Simulation summary

formula & space group & theory & result & observed \\
\hline
gold (Au) & Fm-3m & DFT-r2SCAN & elastic constant C44 26.10 GPa & C44 42 GPa (fcc) \\
B20 NiSi & P213 & PET-OMat-S (machine-learned potential) & bulk modulus 180 GPa & bulk modulus 161 GPa (powder, diamond anvil cell XRD at room temperature) \\
PtPb2 & I4/mcm & PET-OMat-S (machine-learned potential) & formation energy -0.2 eV/atom & - \\
Co3Ag3Al2 & Fmmm & EAM (force field) & volume 15 Å³/atom & - \\